Calculated properties

According to DFT (LDA), Sr3Al3Ge2NbO14 [P321] has a volume per atom of 12.6 A^3/atom. At the CHGNet 0.3.0 (machine-learned potential) level, SmRuGe [P4/nmm] shows a volume per atom of 20.7 A^3/atom. When SmRuGe (Pnma) is measured, the volume is 19.11 Å³/atom (diffraction).